{"formula": "TiZr2SiO8", "sg": "Cmm2", "xc": "DFT-HSE06", "calculated max. energy gap near EF [eV]": 3.865, "calculated energy gap between occupied and unoccupied states [eV]": 3.865}
{"formula": "indium(III) arsenide", "xc": "DFT-HSE06", "calculated max. energy gap near EF [eV]": 0.378, "calculated energy gap between occupied and unoccupied states [eV]": 0.378, "experimental value": "band gap = 0.36 eV"}